Computed values

PBEsol run on ordered Mg0.25Hg0.5Zn0.25Te (R3m, No. 160), (11-20) surface plane, t_film = 6.8 Å finished: ionization potential = 5.13 eV
HSE06 run on galaxite (manganese aluminate) (remark: not the ground state; doubtful: two programs disagree under PBEsol) finished: bulk modulus = 202 GPa [experiment: bulk modulus = 200 GPa (single crystal, Brillouin scattering)]
HISS run on ordered HfPtS1.5Se2.5, neutral selenium vacancy (site 3 of 3) in a sheet, 36-atom host supercell (remark: doubtful) finished: electron affinity = 5.58 eV
HSE06 run on Cs4HBr3 (Cmmm, No. 65), substitutional tellurium on the bromine site (site 1 of 2), 5.56% Te doping finished: calculated widest gap near the Fermi level = 2.892 eV, calculated gap between filled and empty levels = 1.063 eV, net spin moment of the cell = 1 μB, largest spin moment on one atom = 0.827 μB
r2SCAN run on FeZn2 (Cmcm, No. 63), (001) surface plane, t_film = 8.4 Å finished: work function = 4.66 eV
PBEsol run on WGe2 (I4/mmm), Ni substituting for Ge, 5.56% Ni finished: density of states within about 0.4 eV of the Fermi level = 0.371 states/eV per atom
PBEsol run on Re3P4 (P-1, No. 2), neutral phosphorus vacancy (next to 1 P and 4 Re), 35-atom host supercell finished: density of states within about 0.4 eV of the Fermi level = 0.433 states/eV per atom
HSE06 run on Ba2UCoO6 (Fm-3m, No. 225), substitutional tungsten on the uranium site, sublattice concentration 1/4 (remark: doubtful) finished: density of states within about 0.4 eV of the Fermi level = 0.105 states/eV per atom, spin polarisation near the Fermi level = -100 %